First-principles data

compound & symmetry & system & method & result & observed \\
\hline
h-BN & - & at 3 gigapascals & r2SCAN+rVV10 & calculated direct band gap 3.876 eV & BN (hexagonal (layered), P63/mmc): smallest direct gap = 6.42 eV (film, 300 K, photocurrent excitation spectroscopy) \\
ordered HfS$_{1.5}$Se$_{0.5}$ & P3m1 & - & PBE+D3(BJ) & formation energy per atom -1.6 eV per atom & - \\
VNbS4 & - & sheet, -1% uniaxial strain along a shortest lattice vector & WC & N(E) within ~0.2 eV of E$_{F}$ 0.595 states/eV per atom; spin polarization P close to the Fermi level -24.97 %; highest spin moment of any atom 0.836 Bohr magnetons & - \\
zinc-blende BP & F$\bar{4}$3m & - & rVV10 & formation energy per atom -0.4 eV per atom & formation enthalpy = -27.6 kcal/mol (cubic, 298 K) \\